Simulation summary

[r2SCAN] cubic Al2NiCo (Fm-3m): ρ_calc = 6.09 g/cm3, formation energy ΔEcp relative to the most competing phases = -6 meV atom⁻¹, cohesive energy of the solid = 4.75 eV/atom, DOS at EF = 0.21 per eV per atom
[r2SCAN+U] tetragonal CrNa3O4 (I-42m): volume per atom = 13.6 Å³ per atom
[r2SCAN] monoclinic AuLaCN2 (P21/m): ΔHf = -0.79 eV/atom
[HSE06] monoclinic yttrium metaborate (C2): ΔHf = -2.86 eV/atom
[HSE06] orthorhombic PdK2O2 (Immm): calculated electronic band gap = 3.35 eV
[PBE] Mn2NiPd (I4/mmm): highest magnetic moment on any atom = 3.48 μB, saturation magnetic polarisation Js = 0.00 T, magnitude of the spin polarization at the Fermi level = 0.0 %, E(lowest non-FM order) − E(FM) = -297 meV per magnetic atom
[r2SCAN+rVV10] Nb2BrCl (P-6): ρ_calc = 5.06 g/cm3, formation energy ΔEcp relative to the most competing phases = 244 meV atom⁻¹, cohesive energy of the solid = 4.80 eV/atom, DOS at EF = 0.22 per eV per atom
[r2SCAN+rVV10] Ba6MgSnO2 (Fm-3m): volume per atom = 33.2 Å³ per atom
[rev-vdW-DF2] NbSeI (F-43m) (remark: the magnetic order is undecided): highest magnetic moment on any atom = 0.37 μB, saturation magnetic polarisation Js = 0.07 T, E(lowest non-FM order) − E(FM) = 0.0 meV per magnetic atom
[PBE] NaI (P63/mmc): calculated electronic band gap = 3.52 eV [experiment: NaI (phase not stated): band gap 5.9 eV (Tl-activated, approximate)]
[PBE] gamma-cesium lead iodide: magnetic moment per atom = 0.00 μ_B/atom
[r2SCAN] tetragonal Ta3YC4 (P4/mmm): volume per atom = 12.0 Å³ per atom
[r2SCAN] monoclinic BiLa2LiO6 (P21/c): calculated electronic band gap = 2.94 eV
[r2SCAN] tetragonal GaCa5Si2 (I4/mcm): ΔHf = -0.52 eV/atom
[r2SCAN] rhombohedral BaRaF4 (R-3m): ρ_calc = 5.85 g/cm3, formation energy ΔEcp relative to the most competing phases = 4 meV atom⁻¹
[r2SCAN] tetragonal Mo4LaN5 (P4/mmm), NM calculation: ρ_calc = 7.94 g/cm3, cohesive energy of the solid = 5.85 eV/atom, DOS at EF = 0.28 per eV per atom
[r2SCAN] trigonal SnRbF3 (P31c): volume per atom = 24.6 Å³ per atom [experiment: SnRbF3 (P21/c): volume 20.64 Å³/atom (296 K, diffraction)]
[HSE06] Ca3SnS4 (Pmn21): calculated electronic band gap = 1.43 eV
[r2SCAN] monoclinic RbCr(C2O4)2·2H2O (C2/m): magnetic moment per atom = 0.00 μ_B/atom
[r2SCAN+rVV10] trigonal sodium tantalum chloride (P-31c): magnetic moment per atom = 0.00 μ_B/atom
[r2SCAN] Cs3OH(OH)2·2H2O (Amm2): magnetic moment per atom = 0.00 μ_B/atom
[r2SCAN+rVV10] trigonal TlC8F (P3), NM calculation: volume per atom = 11.9 Å³ per atom
[HSE06] orthorhombic ScBaS2Cl (Pnma): calculated electronic band gap = 2.05 eV
[PBE] cubic Pt3Th (Pm-3m): magnetic moment per atom = 0.00 μ_B/atom
[r2SCAN] SrLaCl3 (Cmmm): magnetic moment per atom = 0.00 μ_B/atom
[r2SCAN] cubic Fe13Ge3 (Pm-3m): ρ_calc = 8.14 g/cm3, formation energy ΔEcp relative to the most competing phases = 31 meV atom⁻¹, cohesive energy of the solid = 4.55 eV/atom, DOS at EF = 0.65 per eV per atom
[HSE06] cubic IrLaH6 (F-43m): calculated electronic band gap = 4.43 eV
[PBE] orthorhombic CsGeF5 (Fmm2): magnetic moment per atom = 0.00 μ_B/atom
[r2SCAN] CaFe3C (Pm-3m): magnetic moment per atom = 0.00 μ_B/atom
[r2SCAN] tetragonal ZrLiAs2 (P4/nmm): ΔHf = -0.93 eV/atom
[r2SCAN+rVV10] monoclinic AlTlTe2 (C2/m): ρ_calc = 6.08 g/cm3, formation energy ΔEcp relative to the most competing phases = 70 meV atom⁻¹, cohesive energy of the solid = 3.26 eV/atom
[r2SCAN+rVV10] monoclinic Ag3LiTe2 (P21): compression modulus = 51 GPa